AlAg (Cmmm) / CHGNet 0.3.0 (machine-learned potential) / mean atomic volume 17 Å³/atom [experiment: AlAg (R-3m): volume = 17.18 Å³/atom (diffraction)]
ordered PbS$_{0.5}$Se$_{0.5}$ (P$\bar{4}$m2) / LDA / mean atomic volume 35 Å³/atom
Ca3VCAs2 (P-6m2) / r2SCAN / mean atomic volume 23 Å³/atom
Co$_5$NiSi$_3$ (Amm2) / PBEsol / mean atomic volume 11 Å³/atom
YScInN$_3$ (Imm2) / BLYP / mean atomic volume 14 Å³/atom
ordered GaSe$_{0.5}$S$_{0.5}$ (R3m) / MACE-MPA-0+D3(BJ) (machine-learned potential) / mean atomic volume 23 Å³/atom
wurtzite InP (P6$_3$mc) / Vashishta (force field) / mean atomic volume 26 Å³/atom [experiment: InP (F-43m): volume = 25.41 Å³/atom (diffraction)]
Ta$_2$O$_5$ (Pmmn), uniaxially strained by -1.5% along [001] / PET-OMat-S (machine-learned potential) / mean atomic volume 14 Å³/atom [experiment: unstrained Ta2O5 (Pmmm): volume = 12.73 Å³/atom (diffraction)]
BaZrS3 (P63/mmc) / PET-OMat-S (machine-learned potential) / mean atomic volume 26 Å³/atom
L10 FePd (P4/mmm), at 1.5 GPa / CHGNet 0.3.0 (machine-learned potential) / mean atomic volume 14 Å³/atom
SbBN$_2$ (P$\bar{6}$m2) / optB88-vdW / mean atomic volume 13 Å³/atom
fcc Ag / r2SCAN / mean atomic volume 17 Å³/atom [experiment: volume = 17.06 Å³/atom (diffraction)]